Simulation summary

When Mg5Zn3O8 (R3m) (+0.5% biaxial strain in the (0001) plane) is calculated with PBE, the volume per atom is 10.0 Å³/atom. Measurements on MnNaAs (P4/nmm) find a volume of 20.87 Å³/atom (diffraction). We ran MACE-MPA-0+D3(BJ) (machine-learned potential) on MnNaAs (P4/nmm, #129) and found that its volume per atom is 17.8 Å³/atom. Measurements on unstrained Rh6MgP4 (P-6m2) find a volume of 13.69 Å³/atom (diffraction). We ran PBEsol on Rh6MgP4 (P-6m2, #187) (under biaxial strain of +1% in the (0001) plane) and found that its volume per atom is 13.6 Å³/atom. We ran PBEsol on Ca3SiSe (P3m1) and found that its volume per atom is 27.8 Å³/atom. We ran PBE on Mn3V3B4 (Amm2, #38) and found that its volume per atom is 9.2 Å³/atom. We ran PBE+D3(BJ) on YNbSe2Te2 (P-6m2) and found that its volume per atom is 25.4 Å³/atom. Measurements on ZnSr2N2 (I4/mmm) find a volume of 19.24 Å³/atom (diffraction). We ran PET-MAD-S 1.6 (machine-learned potential) on ZnSr2N2 (I4/mmm, #139) and found that its volume per atom is 18.9 Å³/atom. We ran PBE on Sr2TiHfO6 (P4/mmm) (at 1.5 GPa) and found that its volume per atom is 13.1 Å³/atom. When ordered GaP0.75As0.25 (Pmm2, #25) is calculated with PET-MAD-S 1.6 (machine-learned potential), the volume per atom is 20.8 Å³/atom. In experiments on K (Im-3m) at ambient pressure, the volume is 71.77 Å³/atom (66 K, diffraction). We ran AM05 on body-centered cubic elemental potassium (at a pressure of 3 GPa) and found that its volume per atom is 48.1 Å³/atom. When Pd3YGe (P4mm, #99) (under biaxial strain of +2% in the (001) plane) is calculated with PBE, the volume per atom is 18.9 Å³/atom. We ran GFN1-xTB (tight binding) on Ge5C3 (Cm, #8) (under biaxial strain of -1.5% in the (001) plane) and found that its volume per atom is 15.3 Å³/atom. We ran MACE-MPA-0 (machine-learned potential) on CuInSiO4 (I212121) (remark: doubtful: it relaxed to a cell whose proportions differ from the given one's by over 8%) and found that its volume per atom is 12.9 Å³/atom. When MoWS2Se2 (P-6m2, #187) (at a pressure of 8 GPa) is calculated with GFN1-xTB (tight binding), the volume per atom is 16.4 Å³/atom. As measured, Mn3NiN (Pm-3m) has a volume of 11.74 Å³/atom (diffraction). When Mn3NiN (Pm-3m) is calculated with PBEsol, the volume per atom is 10.4 Å³/atom. When Sn2ScKO6 (Amm2, #38) is calculated with PBE, the volume per atom is 13.8 Å³/atom. In the lab, RuHf (Pm-3m) shows a volume of 16.77 Å³/atom (diffraction). We ran PBE on B2 RuHf (Pm-3m, #221) and found that its volume per atom is 17.1 Å³/atom. When CuAu-ordered GaP0.5As0.5 is calculated with LDA, the volume per atom is 20.9 Å³/atom. When BeSnS2 (P-6m2, #187) is calculated with rVV10, the volume per atom is 24.7 Å³/atom. We ran PET-MAD-S 1.6 (machine-learned potential) on AlGaNP (R3m, #160) and found that its volume per atom is 15.5 Å³/atom. Measurements on SnS (Fm-3m) find a volume of 24.39 Å³/atom (diffraction). We ran rVV10 on NaCl-type stannous sulfide and found that its volume per atom is 25.6 Å³/atom. When Y2GeSiO7 (Cm, #8) is calculated with PBE, the volume per atom is 13.9 Å³/atom. As measured, TmSb (Fm-3m) has a volume of 28.14 Å³/atom (diffraction). We ran PBE on thulium monoantimonide (Fm-3m, #225) and found that its volume per atom is 30.4 Å³/atom. When Mn2PCl (P4mm, #99) is calculated with rev-vdW-DF2, the volume per atom is 19.1 Å³/atom.